With DFT-r2SCAN, we obtain for KNaO6At2 (R3) a cell volume per atom of 16.1 Å^3/atom.
Calculations on KInCl4 (I4_1/a) with r2SCAN+rVV10 yield a cell volume per atom of 28.9 Å^3/atom.
Calculations on MoCo6Ga (P4/mmm) with DFT-PBEsol yield a cell volume per atom of 10.9 Å^3/atom.
Calculations on SrLi2GeS2Se2 (C2) with rev-vdW-DF2 yield a cell volume per atom of 22.7 Å^3/atom.
With MS-PBEl, we obtain for HfRhNiCu (Pmmm) a cell volume per atom of 13.7 Å^3/atom.
Calculations on NaAuO2 (Cmcm) with DFT-r2SCAN yield a cell volume per atom of 14.6 Å^3/atom.
Experiment gives BaCu4As2 (R-3m) a volume of 18.09 Å³/atom (diffraction). Calculations on BaCu4As2 (R-3m) with DFT (LDA) yield a cell volume per atom of 16.9 Å^3/atom.
Calculations on In4N2PAs (I-4) with CHGNet 0.3.0 (machine-learned potential) yield a cell volume per atom of 21.5 Å^3/atom.
Calculations on Ga5AlN2Sb4 (P3m1) with DFT-r2SCAN yield a cell volume per atom of 22.9 Å^3/atom.
Calculations on CoCuAl4 (R-3m) with MACE-MPA-0 (machine-learned potential) yield a cell volume per atom of 15.5 Å^3/atom.
Calculations on Ag3NbSe2Te2 (Cmm2) with DFT-r2SCAN yield a cell volume per atom of 31.4 Å^3/atom.
Experiment gives CuAlSe2 (I-42d) a volume of 21.54 Å³/atom (diffraction). Calculations on chalcopyrite CuAlSe2 with DFT-r2SCAN yield a cell volume per atom of 21.6 Å^3/atom.